Calculated properties

Task: estimate the PBEsol result for orthorhombic SiV<sub>5</sub> (space group Cmmm) (biaxial ε<sub>∥</sub> = +2%, (001) plane).
Answer: volume 13.0 A^3/atom

Task: estimate the OFR2 result for cubic CoGaRuTa (space group F-43m) (biaxial ε<sub>∥</sub> = -1%, (111) plane).
Answer: volume 13.5 A^3/atom

Task: estimate the PET-OMat-S (machine-learned potential) result for trigonal Al<sub>4</sub>As<sub>3</sub>Ga<sub>4</sub>N<sub>5</sub> (space group P3m1).
Answer: volume 15.0 A^3/atom

Task: estimate the rVV10 result for YBrClI (space group P-1) (-1% uniaxial strain along [010]).
Answer: volume 30.5 A^3/atom

Experimentally, CdPo (F-43m) has a volume of 37.01 Å³/atom (diffraction).
Q: What does optB88-vdW give for cubic CdPo (space group F-43m)?
A: The volume is 40.3 A^3/atom.

Task: estimate the PBEsol result for monoclinic Co<sub>3</sub>Fe<sub>5</sub>NiPd (space group Cm) (under uniaxial strain of +0.75% in the [010] direction).
Answer: volume 11.5 A^3/atom

Task: estimate the PBEsol result for monoclinic CdNaS<sub>2</sub>Tl (space group P2/c).
Answer: volume 30.6 A^3/atom

Q: What does LDA give for In2AgP (space group Cmcm)?
A: The volume is 20.7 A^3/atom.

Task: estimate the MACE-MPA-0 (machine-learned potential) result for tetragonal Ta<sub>2</sub>VW<sub>3</sub> (space group P4/mmm).
Answer: volume 16.4 A^3/atom

Q: What does r2SCAN give for Heusler AlCo<sub>2</sub>Nb (space group Fm-3m)?
A: The volume is 13.0 A^3/atom.

Experiment gives YZn (Pm-3m) a volume of 22.56 Å³/atom (diffraction).
Task: estimate the PBEsol result for B2 YZn.
Answer: volume 21.8 A^3/atom

Task: estimate the HSE06 result for orthorhombic InV<sub>5</sub> (space group Cmmm).
Answer: volume 14.3 A^3/atom